According to r2SCAN+U, Ba4CoO5 (P4mm) has a volume per atom of 18.8 Å³/atom.

According to r2SCAN, NaLiCl2 (I-42d) has a volume per atom of 24.3 Å³/atom.

At the r2SCAN+rVV10 level, Pb2MgWO6 (Cm) shows a volume per atom of 13.4 Å³/atom. In the lab, Pb2MgWO6 (Pnma) shows a volume of 12.90 Å³/atom (diffraction).

According to r2SCAN, Tl₃Fe₅O₉ (thallium iron oxide) (P1̄, No. 2) has a volume per atom of 13.3 Å³/atom.